r2SCAN predicts that tetragonal CrKTe (P4/nmm, tetragonal) has a D_calc of 4.10 g/cm^3, an E_compound − E_competing phases of 133 meV per atom and a cohesive energy of the solid of 2.84 eV atom⁻¹. r2SCAN+D4 predicts that monoclinic PBr4Cl3 (P21/m, monoclinic) has a calculated E_gap of 2.11 eV. PBE predicts that rhombohedral Al9Ag8Ce2 (R-3m, rhombohedral) has a largest site-resolved magnetic moment of 0.81 Bohr magnetons, a spontaneous magnetization of 0.00 T, a magnitude of the spin polarization at the Fermi level of 0.0 % and a min(E_non-FM) − E_FM of -2 meV per magnetic atom. PBEsol+U+V (U and V by linear response) gives orthorhombic CoRbF4 (Cmcm, orthorhombic) (element: Co) a maximum atomic moment m_max within PBEsol+U+V of 2.98 Bohr magnetons. r2SCAN gives triclinic K3SbS2F4 (P1, triclinic) a calculated E_gap of 1.89 eV. PBE gives ZrW4C5 (P63/mmc) a D_calc of 13.50 g/cm^3, an E_compound − E_competing phases of 50 meV per atom, a cohesive energy of the solid of 8.15 eV atom⁻¹ and a density of states at the Fermi level of 0.12 per eV per atom. r2SCAN+U gives Mn2FeSbO6 (P21/c) a cell volume per atom of 10.8 Å³ per atom. an optimally tuned hybrid (PBE-based) gives hexagonal ordered Cs0.5Rb0.5LuO2 (P-6m2, hexagonal) an optimally tuned short-range exact-exchange fraction of 24.1 % and a Wannier spread Ω of the orbital used for tuning of 1.63 Å². r2SCAN predicts that cubic ordered K0.5Na0.5MgF3 (Fm-3m, cubic) has a cell volume per atom of 12.2 Å³ per atom. HSE06 predicts that BiNbO4 (I41/amd) has a calculated E_g (direct) of 4.33 eV. When BiNbO4 (P-1) is measured, the band gap is 3.36 eV (powder, diffuse reflectance). r2SCAN predicts that hexagonal BeCo3Ta3P2 (P-62m, hexagonal) has a net magnetic moment μ of 0.00 μB/atom. r2SCAN+U predicts that monoclinic FeRbIO6 (C2, monoclinic) (remark: the magnetic order is undecided) has a net magnetic moment μ of 0.44 μB/atom. r2SCAN predicts that Mn2RuO6 (P42/mnm) has a ΔH_f of -1.74 eV atom⁻¹. r2SCAN+U predicts that monoclinic CrNiF5 (C2/c, monoclinic) has a cell volume per atom of 12.2 Å³ per atom. r2SCAN+rVV10 predicts that tetragonal GaCo2Nb2Sb (I-42d, tetragonal) has a net magnetic moment μ of 0.00 μB/atom. PBE gives orthorhombic Cr2TiSi6 (C222, orthorhombic) a shear modulus of 136 GPa and a Young's modulus E of 323 GPa.